DFT results

- NiAs-type SnCu (P6_3/mmc, #194): vdW-DF-cx mean atomic volume 18.5 A^3/atom [observed: volume 19.33 Å³/atom (diffraction)]
- trigonal Hg5 Se4 Te2 Zn1 (P3m1, #156): PBEsol mean atomic volume 29.6 A^3/atom
- monoclinic ordered Ge2.5Sn1.5C3 (Cm, #8): r2SCAN mean atomic volume 16.3 A^3/atom
- trigonal C2 Ga2 Mo1 Ta3 (P3m1, #156): MACE-MPA-0 (machine-learned potential) mean atomic volume 14.2 A^3/atom
- hexagonal Ba1 O3 Pd1 (P6_3mc, #186): PBEsol mean atomic volume 14.8 A^3/atom
- W2MoSi (Ama2): optB88-vdW mean atomic volume 15.1 A^3/atom
- Rb4BeP2 (R-3m): r2SCAN mean atomic volume 36.2 A^3/atom
- Ta4CoSi (I422), +1.6% uniaxial strain along [110]: PBEsol mean atomic volume 15.6 A^3/atom